DFT results

Sr2FeO2F2 [I4/mmm] by HSE06 => maximum site-projected spin moment 3.570 μB
rhombohedral gadolinium oxide fluoride by PBEsol+SOC => maximum site-projected spin moment 6.743 μB, maximum absolute m_orb over all atomic sites 0.016 μB
TiV2MoO6 [R3] by HSE06 (remark: doubtful) => maximum site-projected spin moment 2.241 μB
paramontroseite vanadium(IV) oxide [No. 62] by HSE06 => maximum site-projected spin moment 0.890 μB
monoclinic MgFe2O3 [No. 12] by r2SCAN+rVV10 (remark: not the ground state) => maximum site-projected spin moment 3.488 μB
rhombohedral LiFeF6 [No. 148], [0001], [11-20] shear strain component = +5.4% by PBEsol => maximum site-projected spin moment 2.216 μB, elastic strain energy 1.864 meV per atom, τ_shear 0.927 GPa
cubic CaMnCr4Se8 [No. 216], +1% [111] uniaxial strain by HSE06 => maximum site-projected spin moment 4.561 μB, elastic strain energy 0.520 meV per atom, σ (uniaxial, tension positive) 0.729 GPa
tetragonal Sr2Cu2CoO2S2 [No. 139] by HSE06 => maximum site-projected spin moment 2.426 μB [expt.: ordered moment 3.81 μB (for Co, powder neutron diffraction)]
rhombohedral NiWF6 [No. 148] by MS-B86bl => maximum site-projected spin moment 1.509 μB
hexagonal NdHI2 [No. 194] by r2SCANh => maximum site-projected spin moment 2.939 μB
tetragonal Li3UO4 [No. 139], +1% [100] uniaxial strain by r2SCAN => maximum site-projected spin moment 0.822 μB, elastic strain energy 0.644 meV per atom, σ (uniaxial, tension positive) 1.950 GPa
triclinic LiOsCl6 [No. 2] by LDA => maximum site-projected spin moment 1.549 μB